Simulation summary

Formula & Space group & Case & experiment & Functional & Calculated largest eigenvalue gap in the neighborhood of the Fermi level [eV] & Calculated gap between the highest occupied and lowest unoccupied levels [eV] \\
\hline
phenacite-type Ge$_3$N$_4$ & - & - & - & DFT-LDA & 2.119 & 2.119 \\
MoS$_2$ & - & two-dimensional crystal & - & hybrid DFT (HSE06) & 2.235 & 2.235 \\
ordered YSc$_{0.5}$In$_{0.5}$N$_2$ & R3m, No. 160 & - & - & r2SCAN+rVV10 & 1.221 & 1.221 \\
ordered GaTe$_{0.5}$Se$_{0.5}$ & R3m, No. 160 & As-for-Te substitution, biaxially strained by -1% in the ordered crystal's own (0001) plane, 1 out of 7 & GaTe0.5Se0.5 (alloy, monoclinic, C2/m): band gap 1.8 eV (nanostructure, photoluminescence) & PBE+D3(BJ) & 0.305 & 0.000 \\
GeSi$_2$N$_4$ & Pm, No. 6 & C-for-N substitution (site 3 of 8), 12.5% C-doped & - & WC & 2.083 & 0.083 \\
ordered SnS$_{0.5}$Se$_{1.5}$ & Pm, No. 6 & - & - & HSE06@PBE & 1.130 & 1.130 \\
AlInCdO$_4$ & R3m, No. 160 & Ga-for-Al substitution, 1 out of 4 & - & HSE06@PBE & 2.325 & 2.325 \\
PbMgC$_2$N$_4$ & C2/m, No. 12 & - & - & hybrid DFT (HSE06) & 1.713 & 1.713 \\
schafarzikite-type ZnSb$_2$O$_4$ & - & neutral Li interstitial, calculated in a cell of 28 atoms & - & DFT (r2SCAN) & 2.774 & 0.000 \\
ordered Sn$_{0.2}$Si$_{0.8}$C & R3m, No. 160 & B-for-C substitution (site 2 of 5), 1 out of 15 & - & DFT (PBE) & 1.010 & 0.000 \\
Mo$_2$WS$_6$ & - & two-dimensional crystal & - & GFN1-xTB (tight binding) & 1.415 & 1.415 \\
NaI & Fm$\bar{3}$m, No. 225 & neutral I vacancy, calculated in a cell of 32 atoms & undoped NaI (rock salt, Fm-3m): band gap 5.9 eV (mostly low-temperature values) & DFT-LDA & 3.070 & 0.000 \\